Calculated properties

formula	symmetry	theory	remark	result	experiment
1T-VSe2	P-3m1	optB88-vdW	without LO-TO splitting	ω_max(Γ) 323 cm^-1	-
MgCu2-type Ni2Sc	-	PBE	-	V/N 13.8 Å³/atom	volume = 13.84 Å³/atom (diffraction)
KAl3(SO4)2(OH)6	R-3m	PBE	-	unit-cell edge length a 7.074 Å; unit-cell parameter c 17.734 Å	a = 6.97, c = 17.39 Å (alunite)
Zn3As2	P42/nmc	r²SCAN+D3	-	calculated bandgap energy 0.23 eV	Zn3As2 (tetragonal): band gap = 0.93 eV (300 K)